NbLaBa2O6 (C2/m), +1% [010] uniaxial strain / vdW-DF-C09 / calculated smallest direct gap 3.147 eV
PtRhB2 (I-4m2), at 4.5 GPa / r²SCAN / unit-cell edge length a 3.767 angstrom / c-axis length 7.363 angstrom / ρ_calc 10.16 g cm⁻³ / mean nearest-neighbor separation 1.915 angstrom / minimum first-shell coordination distance d_min of Pt 2.128 angstrom / maximum distance from Pt to its first-shell neighbors 2.128 angstrom
ordered Ga0.5In0.5As0.5Sb0.5 (P3m1), ε_biax = +0.75% in the (11-20) plane / r²SCAN (remark: without LO-TO splitting) / top zone-centre optical mode 250 cm-1
SrHOI (P6_3mc) / LDA (remark: without LO-TO splitting) / top zone-centre optical mode 3537 cm-1
SnInPd (F-43m) / AM05 / electronic density of states near the Fermi level (within about 0.4 eV) 0.363 states/eV per atom
CuPd2Hf (I4/mmm) / r²SCAN / e-ph resistivity at 300 K (I ∥ ab) 11.77 uOhm cm / phonon-limited electrical resistivity ρ_c at 300 K 8.707 uOhm cm / e-ph coupling constant 0.186 / electron mean free path at 300 K 13.77 nm
KBiNb2O6 (P4mm) / HSE06 / frequency of the lowest Γ-point optical mode (negative values denote imaginary frequencies) 43.66 cm-1
Cu2AuPSe4 (I-42m) / HLE17 / calculated band gap 0.32 eV
CdGe2Cl6 (C2/m) / rVV10 / atomic volume 25.5 Å³ per atom
ordered W0.75Mo0.25 (R-3m) / PET-OMat-S (machine-learned potential) / highest Γ-point phonon frequency of the simulation cell 222.9 cm-1
Mo3As2P (R32) / PBEsol / E_form -0.43 eV atom⁻¹
ordered Ga2Si0.5Ge1.5O7 (R-3m) / PBEsol / frequency of the lowest Γ-point optical mode (negative values denote imaginary frequencies) -142.3 cm-1
Ti2CuCo (Imm2), lattice parameters set to CoCuAl2 values / HSE06 / electronic density of states near the Fermi level (within about 0.2 eV) 0.578 states/eV per atom / mean Fermi speed 3.695 10⁵ m/s
CaNi2AgZn2 (P-3m1) / AM05 / electronic density of states near the Fermi level (within about 0.2 eV) 0.502 states/eV per atom
Ag2PdY3 (P-3m1) / WC / electronic density of states near the Fermi level (within about 0.2 eV) 0.689 states/eV per atom
W2Ti2CN (I-4m2) / PBEsol (remark: doubtful) / e-ph resistivity at 300 K (I ∥ ab) 101.7 uOhm cm / phonon-limited electrical resistivity ρ_c at 300 K 183.9 uOhm cm / e-ph coupling constant 1.011 / electron mean free path at 300 K 1.425 nm
BAl3Sb4 (R3m) / PBEsol / atomic volume 26.3 Å³ per atom
Co2CaSiSb (I4mm) / HISS / electronic density of states near the Fermi level (within about 0.2 eV) 0.198 states/eV per atom
In6NP5 (Pmm2) / PET-OMat-S (machine-learned potential) / Debye characteristic temperature from elastic data 295.9 K
In2TeS4 (C2/m), ε_biax = -0.75% in the (001) plane / HSE06+D3 / maximum distance from S to its first-shell neighbors 2.560 angstrom
Ru2CuAg (Pmmm) / PBEsol / ρ_calc 11.20 g cm⁻³ / mean nearest-neighbor separation 2.466 angstrom / unit-cell edge length a 2.613 angstrom / unit cell dimension b 4.116 angstrom / c-axis length 5.151 angstrom / average distance from the Cu site to its 12 nearest neighbors 2.670 angstrom
NiAs-type ScTe (P63/mmc), +3% uniaxial strain along [11-20] / PET-MAD-S 1.6 (machine-learned potential) / total energy per atom referenced to zero strain 4.055 meV/atom / uniaxial normal stress (compression negative) 1.620 GPa
SnCdPb3S5 (R3m) / r²SCAN+rVV10 / E_form -0.69 eV atom⁻¹
AlCo2Si2 (P-3m1), ε_biax = +1.5% in the (10-10) plane / HSE12s (remark: without LO-TO splitting) / top zone-centre optical mode 421 cm-1
SnKSb (P3m1) / PBEsol+D3 / atomic volume 34.6 Å³ per atom; vs measured: SnKSb (P63mc): volume = 35.89 Å³/atom (diffraction)
ordered In0.25Ga0.25Al0.5Sb (P-4m2), at p = 1 GPa / r²SCAN / unit-cell edge length a 4.402 angstrom / c-axis length 12.45 angstrom / ρ_calc 4.996 g cm⁻³ / mean nearest-neighbor separation 2.678 angstrom / minimum first-shell coordination distance d_min of Ga 2.664 angstrom / maximum distance from Ga to its first-shell neighbors 2.664 angstrom
Ti2HfB6 (P6/mmm) / HSE06 / atomic volume 8.9 Å³ per atom
CaI2 (R-3m) / rev-vdW-DF2 / frequency of the lowest Γ-point optical mode (negative values denote imaginary frequencies) 69.81 cm-1
InTi3B (Pm-3m) / mBEEF / E_form -0.45 eV atom⁻¹
Rb2H2Te (C2/c) / PBEsol / atomic volume 29.8 Å³ per atom
Cu3AsSe3S (R3m), at 4 GPa / PBEsol / frequency of the lowest Γ-point optical mode (negative values denote imaginary frequencies) 48.08 cm-1
YRb3Br6 (R-3) / r²SCAN / frequency of the lowest Γ-point optical mode (negative values denote imaginary frequencies) 34.53 cm-1 / mean clamped-ion dielectric constant 2.576 / zero-frequency electronic refractive index (directional average) 1.605 / refractive index difference n_e − n_o 0.012